{"formula": "epsilon-FeSi", "sg": "P213", "xc": "PET-MAD-S 1.6 (machine-learned potential)", "mean atomic volume [Å3/atom]": 10.7}
{"formula": "SnO", "sg": "Pmn21", "xc": "LDA", "remark": "doubtful: it relaxed to a cell whose proportions differ from the given one's by over 8%", "mean atomic volume [Å3/atom]": 16.9, "observed": "SnO (P4/nmm): volume 17.48 Å³/atom (diffraction)"}
{"formula": "monoclinic CoNi3Si4", "sg": "Pm, monoclinic", "case": "+3% isotropic strain within the (010) plane", "xc": "GGA-PBEsol", "mean atomic volume [Å3/atom]": 11.9}
{"formula": "monoclinic ordered Ta0.375Nb0.625N", "sg": "Pm, monoclinic", "xc": "GGA-PBEsol", "mean atomic volume [Å3/atom]": 10.4}
{"formula": "tetragonal CoAgZn2", "sg": "P4/mmm, tetragonal", "xc": "GGA-PBE", "mean atomic volume [Å3/atom]": 14.0}
{"formula": "monoclinic ordered Hf0.5Zr0.25Ti0.25N", "sg": "Cm, monoclinic", "case": "-1.5% isotropic strain within the (010) plane", "xc": "GGA-PBEsol", "mean atomic volume [Å3/atom]": 10.8}
{"formula": "monoclinic ordered InP0.5As0.5", "sg": "Pm, monoclinic", "xc": "PET-OMat-S (machine-learned potential)", "mean atomic volume [Å3/atom]": 28.0}
{"formula": "monoclinic ordered GeS0.5Te0.5", "sg": "Pm, monoclinic", "case": "+2% isotropic strain within the (001) plane", "xc": "MACE-MPA-0 (machine-learned potential)", "mean atomic volume [Å3/atom]": 26.1}
{"formula": "rhombohedral LaTaP2Cl2", "sg": "R-3m, rhombohedral", "case": "at p = 6 GPa", "xc": "r²SCAN", "mean atomic volume [Å3/atom]": 21.4}
{"formula": "K2Mn2CoO4", "sg": "C2/c", "xc": "PBE+U", "mean atomic volume [Å3/atom]": 16.0}
{"formula": "Mo6SnS8 Chevrel phase", "case": "-0.8% isotropic strain within the (10-10) plane", "xc": "SevenNet-0 (machine-learned potential)", "mean atomic volume [Å3/atom]": 18.8, "observed": "unstrained Mo6SnS8 (R-3): volume 18.43 Å³/atom (diffraction)"}
{"formula": "LaGdCuO4", "sg": "I4mm", "case": "-1.5% biaxial strain in the (001) plane", "xc": "GGA-PBE", "mean atomic volume [Å3/atom]": 13.5}